optB88-vdW gives CdGa2O4 (cadmium gallate) (P-42m) a CBM effective mass of 0.24 m0.
r2SCAN+rVV10 predicts that Ge3Sn8C (P3m1) has a DOS within ~0.4 eV of E_F of 0.146 states/eV per atom.
DFT (PBEsol) predicts that CaAl2Po4 (I422) has a V/N of 32.7 Å³/atom.
r2SCAN meta-GGA predicts that Co2V2Se3S3 (Pm) has a lattice constant a of 6.137 Å, a cell length b of 3.360 Å, a unit-cell edge length c of 8.266 Å, a crystallographic density D_x of 5.621 g/cc, a ⟨d_NN⟩ of 2.298 Å and an angle β between the conventional lattice vectors a and c of 106.6 °.
r2SCAN meta-GGA gives SrMnNiGa2 (C2) a DOS within ~0.4 eV of E_F of 0.567 states/eV per atom, a spin polarisation in the vicinity of the Fermi level of -9.74 % and a maximum local spin moment of 3.622 μ_B.
HSE06 hybrid DFT predicts that ordered CdSnS1.5Te0.5 (Cm) (on the lattice of Pb2Sn2S3Te) has a theoretical E_g (direct) of 1.118 eV and a 50th-percentile optical transition energy of 3.169 eV.
HSE06 hybrid DFT predicts that Hf4PtGa (I422) (remark: doubtful: it includes the strain energy of another functional's geometry) has a ΔE_f of -0.60 eV/atom.
r2SCAN meta-GGA predicts that ordered Zr0.5Ti0.5Pd (P4/mmm) has a V/N of 17.0 Å³/atom.
DFT (PBEsol) predicts that Rh5PtNi4 (P3m1) (-1.2% uniaxial strain along [0001]) has a DOS within ~0.2 eV of E_F of 1.840 states/eV per atom, a spin polarisation in the vicinity of the Fermi level of -16.80 %, a maximum local spin moment of 0.788 μ_B, an elastic strain energy of 1.676 meV per atom and a tension-positive uniaxial stress of -3.683 GPa.
DFT-LDA gives CsHgCl3 (Pm-3m) (on the lattice of CsPbCl3) (remark: without LO-TO splitting) a highest Γ-point phonon frequency of 134 cm-1.
SCAN+rVV10 predicts that ordered YAs0.125P0.375Sb0.5 (I4/mmm) (remark: doubtful: it includes the strain energy of another functional's geometry) has a ΔE_f of -1.48 eV/atom.
HSE06 hybrid DFT predicts that Pb3CdSeTe3 (Cm) (at 2 GPa) has a V/N of 30.3 Å³/atom.
HSE06+D3(BJ) predicts that C20H10N4O2 (P-1) has a theoretical E_g (direct) of 1.858 eV and a direction-averaged hole mass m_h (harmonic mean) of 2.915 m0.
PET-OMat-S (machine-learned potential) gives Cr6FePd5 (Immm) a bulk elastic modulus of 152 GPa.
r2SCAN+D3(BJ) gives Ta3ReS6Se2 (Imm2) a DOS within ~0.4 eV of E_F of 0.350 states/eV per atom.
OFR2 gives CaHgAs (C2/m) (remark: doubtful: the gap is so narrow that the bands may be inverted) a direction-averaged hole mass m_h (harmonic mean) of 0.339 m0.
As measured, Na3CrF6 (P21/c) has a volume of 12.39 Å³/atom (diffraction). r2SCAN meta-GGA predicts that Na3CrF6 (P-31c) has a V/N of 13.4 Å³/atom.
r2SCAN meta-GGA predicts that MgLu2B6 (P6_3/mmc) has a V/N of 10.7 Å³/atom.
PET-OMat-S (machine-learned potential) predicts that Zr2VTe4 (P-1) has an elastic-constant Debye temperature T_D of 242.5 K.
HSE06 hybrid DFT gives NbAg3 (P4/nmm) (-0.5% uniaxial strain along [001]) a theoretical electronic band gap of 0.00 eV.
DFT-LDA predicts that C4H6I2N2Zn (Cmcm) (at 4 GPa) has a CBM effective mass of 1.46 m0.
HSE12 predicts that Sc3Zr3VBi2 (P-62m) has a V/N of 22.6 Å³/atom.
HSE06 hybrid DFT predicts that MgTl2P2 (P6_3/mmc) has a theoretical electronic band gap of 0.00 eV.
DFT (PBEsol) gives K3O4F (I4/mmm) a DOS within ~0.2 eV of E_F of 1.210 states/eV per atom.